Calculations on Ge4SiC5 in R3m, No. 160 (under 8 GPa) with HSE yield a calculated band gap of 0.00 eV.
With GGA-PBEsol, we obtain for Ta3W4 in I4/mmm, No. 139 a calculated band gap of 0.00 eV.
Experiment gives Ge0.9Sn0.1 (alloy, Fd-3m) a smallest direct gap of 0.53 eV (film, 59 nm, 82 K, photovoltage spectroscopy). With HSE, we obtain for Ge9Sn in I-4, No. 82 (biaxial ε_∥ = -0.8%, (001) plane) a calculated band gap of 0.62 eV.
When unstrained ZnS (2H, P63mc) is measured, the band gap is 3.91 eV (2 K, gap at Gamma). With HSE, we obtain for wurtzite zinc sulfide (biaxial ε_∥ = -3%, (11-20) plane) a calculated band gap of 3.51 eV.
Calculations on CoFe3N4 in Fmm2, No. 42 with PBEsol+DMFT yield a calculated band gap of 0.00 eV.
Calculations on Ta2VFe3 in R-3m, No. 166 (parallel (FM) spin order) with LDA yield a calculated band gap of 0.00 eV.
Calculations on HfMgTi2P2 in I4mm, No. 107 with HSEsol yield a calculated band gap of 0.00 eV.
With WC, we obtain for MoPd4Ag in Pmmm, No. 47 a calculated band gap of 0.00 eV.
Calculations on C10H6As4Te4 in Fmmm, No. 69 with HSE06+D3(BJ) yield a calculated band gap of 0.71 eV.
Calculations on selenium trioxide (SeO3) in P-421c, No. 114 (under 2 GPa) with r2SCAN+D3(BJ) yield a calculated band gap of 3.00 eV.
Calculations on CrPSiO in Pmc21, No. 26 (up-up-down-down magnetic structure) with AM05 yield a calculated band gap of 0.00 eV.
As measured, unstrained AgAlSe2 (I-42d) has a band gap of 2.55 eV. With HSE, we obtain for silver aluminum selenide (AgAlSe2) in Pna21, No. 33 (constrained to the AgAlS2 lattice) (remark: doubtful: a control may not isolate what it is meant to, or may not be quite as described) a calculated band gap of 2.97 eV.